Calculated properties

Calculations on Mg2SnSiN4 in I-4 (+1% biaxial strain in the (001) plane) with PBE+D3 yield an electron effective mass of 0.26 electron masses.

With GGA-PBEsol, we obtain for SnSiGe8C2 in Cm (+1.6% biaxial strain in the (010) plane) a calculated band gap of 0.0 eV.

With GGA-PBE, we obtain for the magnesium gallium phosphide MgGa2P2 in P63/mmc an elastic constant C33 of 134.9 GPa, an elastic constant C44 of 33.10 GPa, a Poisson's ratio (Hill average) of 0.243, a longitudinal speed of sound in a polycrystal of 5.702 km/s, a transverse speed of sound in a polycrystal of 3.323 km/s and an elastic Debye temperature of 406.4 K.

Calculations on the hafnium titanium vanadium oxide HfTiV2O8 in Pm (+2.4% biaxial strain in the (010) plane) with r²SCAN yield a largest spin moment on one atom of 0.974 μB.

Calculations on the sodium thallium nickel oxide NaTlNi2O3 in P212121 with PBE+U yield a magnetic moment of 0.0 μB per atom.

With Stillinger-Weber (force field), we obtain for ordered Cd0.75Zn0.25Se in Pm a volume of 26 Å³ per atom.

With SevenNet-0 (machine-learned potential), we obtain for an atomically thin sheet of tungsten rhenium sulfide WReS4 (+2% uniaxial strain in its plane, at right angles to a shortest lattice vector, other dimensions held) an energy relative to the unstrained cell of 3.293 meV/atom and a uniaxial stress, positive in tension of 1.793 N/m.

Calculations on ordered Si0.5Ge0.25Sn0.25 in P3m1 (+3% biaxial strain in the (0001) plane, other dimensions held) with GGA-PBE (remark: without LO-TO splitting) yield a highest zone-center phonon of 346 cm⁻¹.

With GGA-PBE, we obtain for the cobalt indium boride Co20In3B6 in Fm-3m a formation energy of -0.1 eV per atom.

Calculations on the gallium aluminum phosphide Ga2AlP3 in P3m1 with r2SCAN+D3(BJ) yield a hole mass (harmonic mean over directions) of 0.286 m_e.

With HSE06@PBE, we obtain for PdBrCl in Cc a calculated band gap of 2.0 eV.

As measured, unstrained CdSe0.2Te0.8 (alloy, F-43m) has a band gap of 1.43 eV (photoluminescence). With DFT-LDA, we obtain for ordered CdSe0.2Te0.8 in I-4 (+3% uniaxial strain along [110]) a calculated band gap of 0.4 eV.

Measurements on InSb (F-43m) find a Poisson's ratio of 0.298 (isotropic average of measured elastic constants), a microindentation hardness of 220 kgf/mm², a longitudinal speed of sound of 3.8 km/s, a transverse speed of sound of 1.91 km/s (293 K) and a Debye temperature of 202 K. With GGA-PBEsol, we obtain for wurtzite InSb (remark: doubtful) an elastic constant C44 of 16.12 GPa, a Poisson's ratio (Hill average) of 0.308, a Vickers hardness (empirical estimate) of 2.841 GPa, a longitudinal speed of sound in a polycrystal of 3.457 km/s, a transverse speed of sound in a polycrystal of 1.821 km/s and an elastic Debye temperature of 186.0 K.

Calculations on Mn2SbO4 in P-1 with PBE+U yield a volume of 15 Å³ per atom.

Calculations on ordered Si2.5Ge0.5N4 in Pm (+2.4% uniaxial strain along [010]) with GGA-PBEsol yield a longest distance from N to its first shell of neighbours of 1.837 Å and a mean transverse strain of -0.466 %.

Calculations on ordered HgS0.5Se0.5 in Cm with r²SCAN yield a volume of 28 Å³ per atom.